DFT results

crystal & symmetry & case & method & remark & result & expt. \\
\hline
Ni1 O4 W1 & P2/c & -1.5% equibiaxial strain in (100) & r2SCAN+rVV10 & not the ground state & largest atomic spin magnetic moment 1.686 μ_B & unstrained Ni1 O4 W1 (P2/c): ordered moment 2.25 μB (single crystal, for Ni, single-crystal neutron diffraction) \\
O8 Si2 Ti1 W1 & Imm2 & - & HSE06 & - & largest atomic spin magnetic moment 0.829 μ_B & - \\
NaCrTiS4 & Cm & at 2.5 GPa & TPSSh & - & largest atomic spin magnetic moment 2.897 μ_B & - \\
Al1 Au1 Fe1 Ta1 & F-43m & - & GGA-PBEsol & not the ground state & largest atomic spin magnetic moment 1.679 μ_B & - \\
Ge1 Ni2 O4 & Fd-3m & at 8 GPa & HSE06 & - & largest atomic spin magnetic moment 1.731 μ_B & Ge1 Ni2 O4 (cubic, Fd-3m) at ambient pressure: ordered moment 2.2 μB (for Ni, 4.2 K) \\
Au1 Ba1 Cu1 F6 & C2 & - & PBEsol+SOC & doubtful: the run may have ended in a false, metastable or unconverged electronic or spin state & largest atomic spin magnetic moment 0.001 μ_B & - \\
Eu2FeH6 & Fm-3m & +1% biaxial strain in the (001) plane, other dimensions held & r²SCAN & - & largest atomic spin magnetic moment 6.807 μ_B; ΔE vs. the undeformed cell 0.972 meV/atom; average in-plane stress (σxx + σyy)/2 (tensile > 0) 1.430 GPa & - \\
CaCoS2O8 & C2/m & - & B3LYP & - & largest atomic spin magnetic moment 2.695 μ_B & - \\
rhombohedral BiFeO3 & R3c & ε_biax = +2% in the (10-10) plane, all other strains zero & r2SCAN+rVV10 & - & largest atomic spin magnetic moment 3.889 μ_B; ΔE vs. the undeformed cell 7.270 meV/atom; average in-plane stress (σxx + σyy)/2 (tensile > 0) 4.441 GPa & BiFeO3 (R3c): ordered moment 3.9 μB (for Fe, give or take 0.2, including the spin that spreads onto neighbouring oxygen, at 5 K, by inelastic neutron scattering, on a single crystal) \\
F6 Ni1 Zr1 & Fm-3m & - & r²SCAN & - & largest atomic spin magnetic moment 1.784 μ_B & - \\
CoBi2O6 & P-31m & +2.4% uniaxial strain along [0001] & HSE06 & - & largest atomic spin magnetic moment 2.764 μ_B & - \\
F6 Na1 Ru1 & R-3 & - & r2SCAN+SOC & - & largest atomic spin magnetic moment 2.185 μ_B; magnitude of the largest atomic orbital magnetic moment 0.032 μ_B & - \\
Cl6 H1 Os1 & C2/m & at 2 GPa & B1WC & - & largest atomic spin magnetic moment 1.878 μ_B & - \\
Cr1 Ga2 S4 & P-3m1 & - & HSE06 & - & largest atomic spin magnetic moment 3.685 μ_B & - \\
ZrNb2ReS8 & P3m1 & - & HISS & - & largest atomic spin magnetic moment 0.668 μ_B & - \\
FeSbO4 & Cmmm & - & HSE06 & - & largest atomic spin magnetic moment 4.214 μ_B & - \\